{"compound": "chalcopyrite Ga0.5Al0.5N", "system": "-2.25% (001) biaxial strain, out-of-plane dimension fixed", "method": "DD-r²SCANH", "calculated bandgap energy [eV]": 5.28}
{"compound": "Cd4HgSSe4", "space_group": "R3m", "system": "-0.8% biaxial strain in the (0001) plane", "method": "DFT-LDA", "remark": "doubtful: the gap is so narrow that the bands may be crossed or inverted", "calculated bandgap energy [eV]": 0.13}
{"compound": "AlSiSe", "space_group": "R-3m", "system": "in the unit cell of AlSiS", "method": "DFT-LDA", "calculated bandgap energy [eV]": 0.79}
{"compound": "Mg5S3SeTe", "space_group": "Imm2", "system": "+2.25% shear strain between [100] and [010]", "method": "vdW-DF-cx", "calculated bandgap energy [eV]": 1.69}
{"compound": "In2SeS", "space_group": "Cm", "system": "-1% uniaxial strain along [010]", "method": "HSE06+D3(BJ)", "calculated bandgap energy [eV]": 1.91}
{"compound": "SrAsH", "space_group": "R3m", "method": "hybrid DFT (HSE06)", "calculated bandgap energy [eV]": 1.34}
{"compound": "Ag", "space_group": "Fm-3m", "system": "+1.5% biaxial strain in the (111) plane", "method": "hybrid DFT (HSE06)", "calculated bandgap energy [eV]": 0.00, "experimental value": "unstrained Ag (Fm-3m): band gap = 0 eV (a metal, no gap)"}
{"compound": "Mo3RhAl4", "space_group": "Cmmm", "system": "in the unit cell of Ru3RhAl4", "method": "DFT-LDA", "calculated bandgap energy [eV]": 0.00}
{"compound": "Al2ZnGeN4", "space_group": "I-4", "method": "B1WC", "calculated bandgap energy [eV]": 4.01}
{"compound": "BaSi2", "space_group": "P6/mmm", "system": "-3% biaxial strain in the (11-20) plane", "method": "hybrid DFT (HSE06)", "calculated bandgap energy [eV]": 0.00, "experimental value": "unstrained BaSi2 (Pnma): band gap = 1.24 eV (diffuse reflectance)"}
{"compound": "Ir3Ru", "space_group": "P4/mmm", "method": "vdW-DF-C09", "calculated bandgap energy [eV]": 0.00}
{"compound": "AlB3N4", "space_group": "P-4m2", "system": "+3% [110] uniaxial strain", "method": "evGW0@r²SCAN", "calculated bandgap energy [eV]": 4.83}